[PBEsol] Al2Ta2Ti (space group #127): elastic constant C33 = 233.4 GPa, elastic constant C44 = 143.4 GPa, Poisson's ratio ν_H in the Hill approximation = 0.234, polycrystalline longitudinal elastic wave velocity v_l = 5.678 km s⁻¹, polycrystalline shear wave velocity = 3.346 km s⁻¹, Debye temperature from elastic constants = 433.2 K
[PBEsol] PtMn3 (space group #115), +1.5% isotropic strain within the (100) plane: c lattice constant = 3.808 Å, D_calc = 11.66 g/cc, average nearest-neighbor distance = 2.573 Å, shortest Mn–X distance (X in the first shell) = 2.567 Å, longest Mn–neighbour distance in the first coordination sphere = 2.726 Å, perpendicular strain ε_⊥ along the (100) normal = -1.109 %
[PBEsol] FeHf2Si (space group #59): total magnetic moment per atom = 0.04 Bohr magnetons per atom
[PET-OMat-S (machine-learned potential)] Zn6NAsBi2 (space group #225): V/N = 19.7 Å³/atom
[r²SCAN+rVV10] CoBa3 (space group #65): near-Fermi-level density of states (DOS, window half-width ≈ 0.2 eV) = 0.929 states/eV per atom, ⟨v_F⟩ = 2.769 10⁵ m/s
[vdW-DF2] CdCu2GeS2Te2 (space group #40), (100) plane strained biaxially by +2.4%, remaining dimensions unchanged: near-Fermi-level density of states (DOS, window half-width ≈ 0.4 eV) = 0.201 states/eV per atom
[PBEsol] NiBiF5 (space group C2/c), spins parallel: cell length a = 9.123 Å, unit cell dimension b = 6.616 Å, c lattice constant = 7.696 Å, D_calc = 5.719 g/cc, average nearest-neighbor distance = 2.015 Å
[MVS] Mn2GeCl6 (space group #12), lattice fixed to that of Mn2GeBr6: total magnetic moment per atom = 1.11 Bohr magnetons per atom
[PET-OMat-S+D3(BJ) (machine-learned potential)] AlYCl6 (space group #5), -1% isotropic strain within the (001) plane: total energy per atom referenced to zero strain = 1.017 meV per atom, avg. in-plane stress (+ = tension) = -0.640 GPa
[r2SCAN] Pd3PtNi6 (space group Pm), Pm order with 54% unlike pairs: total magnetic moment per atom = 0.62 Bohr magnetons per atom
[rMS-RPBEl] MnRu (space group #123): total magnetic moment per atom = 0.00 Bohr magnetons per atom
[r2SCAN] AgZrSc4 (space group #123): cell length a = 3.240 Å, c lattice constant = 13.19 Å, D_calc = 4.544 g/cc, average nearest-neighbor distance = 3.078 Å
[r2SCAN] Nb5Te4 (space group I4/m), +3% uniaxial strain along [001]: avg. transverse strain ε_T = -0.718 %
[r²SCAN+D3(BJ)] C2H7N3O2 (space group #2), -2.4% isotropic strain within the (010) plane: V/N = 7.5 Å³/atom [experiment: unstrained C2H7N3O2 (P-1): volume 7.98 Å³/atom (293 K, diffraction)]
[r2SCAN] Au3La3AsP2H3 (space group #146): incompressibility = 87 GPa
[PBEsol] NbW4Mo5 (space group P4/mmm), +1% uniaxial strain along [001]: V/N = 15.7 Å³/atom